Simulation summary

- TiHf2NbSi4 (Pmmm): DFT (PBEsol) length of lattice vector a 3.709 angstrom, b-axis lattice constant 4.539 angstrom, length of lattice vector c 7.550 angstrom, density 7.971 g/cm³, average nearest-neighbor distance 2.619 angstrom, shortest Ti–X distance (X in the first shell) 2.579 angstrom
- Pb3Sn3STe5 (Pmmm), +0.75% uniaxial strain along [001]: DFT (r2SCAN) length of lattice vector a 4.478 angstrom, b-axis lattice constant 6.400 angstrom, length of lattice vector c 13.61 angstrom, density 7.017 g/cm³, average nearest-neighbor distance 3.148 angstrom, shortest Te–X distance (X in the first shell) 3.174 angstrom
- Ca2NF (P-3m1): DFT (r2SCAN) length of lattice vector a 3.451 angstrom, length of lattice vector c 6.084 angstrom, density 2.994 g/cm³, average nearest-neighbor distance 2.445 angstrom
- TaMoC2 (P4/mmm), -2% uniaxial strain along [110]: DFT (PBE) length of lattice vector a 3.103 angstrom, length of lattice vector c 4.440 angstrom, density 11.69 g/cm³, average nearest-neighbor distance 2.168 angstrom, shortest Ta–X distance (X in the first shell) 2.168 angstrom, longest Ta bond length in the first coordination shell 2.220 angstrom
- Al13Os4 (C2/m), -0.75% uniaxial strain along [100]: DFT (PBE) length of lattice vector a 17.58 angstrom, b-axis lattice constant 4.250 angstrom, length of lattice vector c 7.820 angstrom, density 7.011 g/cm³, average nearest-neighbor distance 2.557 angstrom, shortest Al–X distance (X in the first shell) 2.466 angstrom
- alpha-Ti3C2Si: DFT (PBE) length of lattice vector a 3.074 angstrom, length of lattice vector c 17.74 angstrom, density 4.477 g/cm³, average nearest-neighbor distance 2.211 angstrom, shortest Si–X distance (X in the first shell) 2.706 angstrom, longest Si bond length in the first coordination shell 2.706 angstrom; vs observed: a = 3.06, c = 17.69 Å, density = 4.53 g/cm³ (theoretical (full) density)
- RhCo (P-3m1), -1% uniaxial strain along [11-20]: DFT (PBE) length of lattice vector a 2.653 angstrom, length of lattice vector c 8.407 angstrom, density 10.56 g/cm³, average nearest-neighbor distance 2.522 angstrom, shortest Rh–X distance (X in the first shell) 2.587 angstrom, longest Rh bond length in the first coordination shell 2.765 angstrom
- KYS2 (R-3m), -3% biaxial strain in the (0001) plane: DFT (PBE) length of lattice vector a 3.931 angstrom, length of lattice vector c 22.49 angstrom, density 3.179 g/cm³, average nearest-neighbor distance 2.847 angstrom, shortest S–X distance (X in the first shell) 2.739 angstrom, longest S bond length in the first coordination shell 2.739 angstrom; vs observed: unstrained KYS2 (R-3m): a = 4.022, c = 21.884 Å (293 K, diffraction)
- SnGeSe2 (R-3m): DFT (PBE) length of lattice vector a 4.140 angstrom, length of lattice vector c 20.36 angstrom, density 5.758 g/cm³, average nearest-neighbor distance 2.898 angstrom, shortest Sn–X distance (X in the first shell) 3.002 angstrom, longest Sn bond length in the first coordination shell 3.002 angstrom
- Li2MnV3O8 (R3m), -1% uniaxial strain along [0001]: DFT (PBE) length of lattice vector a 5.808 angstrom, length of lattice vector c 14.66 angstrom, density 4.066 g/cm³, average nearest-neighbor distance 1.944 angstrom, shortest V–X distance (X in the first shell) 1.895 angstrom, longest V bond length in the first coordination shell 2.066 angstrom
- SnMgO2 (P4/nmm): PBE+D3(BJ) length of lattice vector a 3.879 angstrom, length of lattice vector c 7.683 angstrom, density 5.028 g/cm³, average nearest-neighbor distance 2.061 angstrom
- BaZrTe6 (Amm2), -1.5% biaxial strain in the (001) plane: PBE+D3(BJ) length of lattice vector a 4.247 angstrom, b-axis lattice constant 4.261 angstrom, length of lattice vector c 26.26 angstrom, density 6.948 g/cm³, average nearest-neighbor distance 3.060 angstrom, shortest Zr–X distance (X in the first shell) 2.949 angstrom